Computed values

Crystal, Symmetry, Case, Method, Remark, Result, experimental value
In4GaPAs4, Imm2, -, HISS, -, computed minimum vertical band gap 1.057 eV; hole effective mass m_h* harmonically averaged over directions 0.142 m_0, -
Cu1 Nb3 Ru4, I4/mmm, -1.2% isotropic strain within the (001) plane, GGA-PBEsol, -, lowest zone-centre optic mode frequency (negative when imaginary) 94.98 cm-1, -
CaScSb, I4/mmm, -, LAK, doubtful: it includes the strain energy of another functional's geometry, ΔE_f -0.81 eV per atom, -
Al2 Hf6 Pt1, P-62m, -, vdW-DF-cx, -, D(E) averaged from about 0.2 eV below to about 0.2 eV above E_F 0.850 states/eV per atom, -
Ag2 Ba1 Pt3, P6/mmm, at the lattice parameters of BaPt3Cu2, OFR2, -, computed energy band gap 0.00 eV, -
Ag1 Cu1 Sn2, P4/mmm, -, GGA-PBEsol, -, ΔE_f 0.11 eV per atom, -
ordered Zn0.25Cd0.75Se0.5Te0.5, Amm2, -, GGA-PBEsol, -, lowest zone-centre optic mode frequency (negative when imaginary) 28.65 cm-1; mean κ_lat (T = 300 K) 3.666 W m-1 K-1; lattice thermal conductivity (κ_xx + κ_yy + κ_zz)/3 at 300 K with one isotope per element 3.712 W m-1 K-1, -
K2 Sb1 Te4 Y1, P2/m, -, PET-OMat-S (machine-learned potential), -, B_0 26 GPa, -
NaLa2NbO6, R3, -, HSE06, -, CBM effective mass 2.20 m_0, -
Rh2 Si2 Zn1, P4/mbm, -, r²SCAN, -, calculated density 8.023 g/cm^3; average nearest-neighbor distance ⟨d_NN⟩ 2.515 Å; lattice parameter a 7.011 Å; unit cell dimension c 2.756 Å; average Zn-site bond length (14 nearest neighbors) 2.881 Å, -
alpha-nitrogen, Pa-3, under 3 GPa, rev-vdW-DF2, without LO-TO splitting, highest optical phonon frequency at Γ 2339 cm-1, N2 (Pa-3) at ambient pressure: highest zone-centre phonon = 2328 cm⁻¹ (Raman)
CrNiAuPd, Pmmm, -, r²SCAN, -, net spin moment 0.82 Bohr magnetons per atom, -
Ba1 Mg1 Si3, I-4m2, -, r²SCAN, -, ΔE_f -0.17 eV per atom, -
Pd1 Pt1 S1 Te3, Cm, -, r2SCAN+D3(BJ), -, computed energy band gap 0.00 eV, -
Al1 Cd1 Ir2, P4/mmm, -, PET-OMat-S (machine-learned potential), -, lowest zone-centre optic mode frequency (negative when imaginary) 94.68 cm-1, -
Hf2SnGeO8, Cmm2, -, HSE06, -, mean atomic volume 11.6 Å3/atom, -